According to r2SCAN+rVV10, rhombohedral LiSrSc2Zn6 in R3m has a formation energy of -0.3 eV/atom.
Measurements on BaS (Fm-3m) find a formation enthalpy of -460 kJ/mol (298 K, tabulated standard enthalpy). According to r²SCAN, BaS in P63/mmc has a formation energy of -2.4 eV/atom.
According to HSE06, tetragonal Hf2V6O19 in I4/m has a formation energy of -2.6 eV/atom.
At the r²SCAN level, tetragonal Mn2Ir3Pt2 in I4/mmm shows a formation energy of -0.4 eV/atom.
At the r2SCAN+rVV10 level, trigonal Li19Ga8C48 in P3m1 shows a formation energy of -0.1 eV/atom.
According to optB86b-vdW, hexagonal GaAlTe2 in P-6m2 has a formation energy of -0.3 eV/atom.
At the r²SCAN level, orthorhombic Tl2WO6 in Pbcn shows a formation energy of -1.4 eV/atom.
According to r2SCAN+rVV10, tetragonal Sr2CaGa2S5F2 in I-4m2 has a formation energy of -2.1 eV/atom.
According to r²SCAN, triclinic GdGa18B5N24 in P1 has a formation energy of -0.7 eV/atom.
According to r2SCAN+rVV10, rhombohedral CaSn2N2 in R-3m has a formation energy of -0.5 eV/atom.
At the r2SCAN+rVV10 level, monoclinic Sc2Te in C2/m shows a formation energy of -0.7 eV/atom.
At the HSEsol level, monoclinic K2Ba2(O2)3 in C2/m shows a formation energy of -1.6 eV/atom.
According to r²SCAN, cubic RbKO in F-43m has a formation energy of -1.1 eV/atom.
At the r²SCAN level, triclinic AgAl2F7 in P-1 shows a formation energy of -3.3 eV/atom.
At the r2SCANh level, triclinic Na8Mg2In4SnGeTeSe4S11 in P1 shows a formation energy of -1.1 eV/atom.
At the r²SCAN level, orthorhombic Y3HfN4 in Cmmm shows a formation energy of -2.0 eV/atom.
According to r²SCAN, triclinic Nb2MoO8 in P1 has a formation energy of -2.6 eV/atom.
At the HSE06 level, triclinic Bi16Ge2Si10O49 in P1 shows a formation energy of -1.9 eV/atom.
At the r²SCAN level, orthorhombic Sr11P6O2 in Ibam shows a formation energy of -1.6 eV/atom.
According to r²SCAN, orthorhombic BaPd in Cmcm has a formation energy of -0.6 eV/atom.
According to r²SCAN, orthorhombic Ir3PtSn4 in Pmna has a formation energy of -0.4 eV/atom.
At the r²SCAN level, triclinic Sc2Zr5GeSe14 in P-1 shows a formation energy of -1.5 eV/atom.
According to r²SCAN, triclinic CuHgZn2InS5 in P1 has a formation energy of -0.7 eV/atom.
According to r²SCAN, cubic Mn2FeGe in F-43m has a formation energy of -0.1 eV/atom.
At the r2SCANh level, hexagonal Ca2ZrO3 in P63/mmc shows a formation energy of -3.0 eV/atom.
According to r²SCAN, orthorhombic RbKCuVSe4 in F222 has a formation energy of -1.1 eV/atom.
According to r²SCAN, cubic Y2Rh6B in Fm-3m has a formation energy of -0.8 eV/atom.
At the r²SCAN level, Na2Ca(CO3)2 in P-4 shows a formation energy of -2.1 eV/atom.
At the r²SCAN level, orthorhombic Y3SbO7 in Cmcm shows a formation energy of -3.2 eV/atom.
According to r²SCAN, orthorhombic Sr5Ru3H16 in Imm2 has a formation energy of -0.6 eV/atom.
At the r²SCAN level, monoclinic Pd4AsS7 in P21 shows a formation energy of -0.3 eV/atom.
At the r²SCAN level, orthorhombic AgCu2PS4 in Pmn21 shows a formation energy of -0.3 eV/atom.